Simulation summary

At the GGA-PBEsol level, rhombohedral Hf2CrMn3 (space group R-3m) ((10-10) in-plane biaxial strain of +1.2%) shows a volume of 14 Å³ per atom.
According to r²SCAN, orthorhombic Sc3Ni (space group Cmcm) ((001) in-plane biaxial strain of -4.5%) has a volume of 20 Å³ per atom.
According to PET-OMAD-S (machine-learned potential), orthorhombic Zr3GeP (space group Cmcm) has a volume of 20 Å³ per atom.
At the GGA-PBEsol level, orthorhombic Sn4CSi3 (space group Amm2) shows a volume of 24 Å³ per atom.
According to r²SCAN, Ba2Ca2PBiS (space group I4mm) has a volume of 34 Å³ per atom.
In experiments on C52H62Si2 (P-1) at ambient pressure, the volume is 9.86 Å³/atom (296 K, diffraction). At the MACE-MPA-0+D3(BJ) (machine-learned potential) level, triclinic C52H62Si2 (space group P-1) (pressurized to 1.5 GPa) shows a volume of 9 Å³ per atom.
According to r²SCAN, tetragonal FeGaAl (space group I4mm) has a volume of 12 Å³ per atom.
According to r²SCAN+SOC, orthorhombic MoPtGa (space group Cmmm) has a volume of 15 Å³ per atom.
According to optB88-vdW, PbGe2SSe2 (space group P3m1) has a volume of 26 Å³ per atom.
According to GGA-PBEsol, GaAl3B2N6 (space group P3m1) (at 2.5 GPa) has a volume of 9 Å³ per atom.
Experimentally, unstrained Co2B (I4/mcm) has a volume of 8.85 Å³/atom (diffraction). According to PET-OMat-S (machine-learned potential), tetragonal Co2B (space group I4/mcm) ((001) in-plane biaxial strain of -1.2%) has a volume of 9 Å³ per atom.
At the GGA-PBEsol level, orthorhombic LuScSi2 (space group Amm2) shows a volume of 19 Å³ per atom.
At the MACE-MPA-0 (machine-learned potential) level, rhombohedral SrCdSSe (space group R3m) shows a volume of 26 Å³ per atom.
At the MACE-MPA-0 (machine-learned potential) level, rhombohedral In3Ga3PAs5 (space group R3) (uniaxial strain ∥ [0001]: -0.5%) shows a volume of 26 Å³ per atom.
At the r²SCAN+D3(BJ) level, monoclinic Mo3ZrS7Te (space group Pm) shows a volume of 20 Å³ per atom.
According to r²SCAN, rhombohedral Hg2BiSbO6 (space group R-3) has a volume of 14 Å³ per atom.
According to r²SCAN-L, Pt2NiZn (space group Pmmm) (spins ferromagnetic) has a volume of 14 Å³ per atom.
When SrRuO3 (Pnma) at ambient pressure is measured, the volume is 12.08 Å³/atom (diffraction). According to HSE, hexagonal SrRuO3 (space group P6_3mc) (pressurized to 5 GPa) has a volume of 13 Å³ per atom.
According to HSE, orthorhombic NiPdZn10 (space group Imm2) (uniaxial strain ∥ [010]: +2.25%) has a volume of 14 Å³ per atom.
At the GGA-PBEsol level, orthorhombic Ta3VRh2 (space group Fmm2) shows a volume of 16 Å³ per atom.
According to PET-MAD-S 1.6 (machine-learned potential), tetragonal Cs4AsI (space group P4/mmm) (P2/m configuration, 67% heteroatomic pairs) has a volume of 58 Å³ per atom.
According to GGA-PBEsol, LiCa2RuO6 (space group I4/m) (-0.8% uniaxial strain along [110]) has a volume of 11 Å³ per atom.
According to rev-vdW-DF2, tetragonal CTe2 (space group P4_2/mnm) has a volume of 36 Å³ per atom.
At the r²SCAN+SOC level, hexagonal ZrIrAl (space group P-62m) shows a volume of 17 Å³ per atom.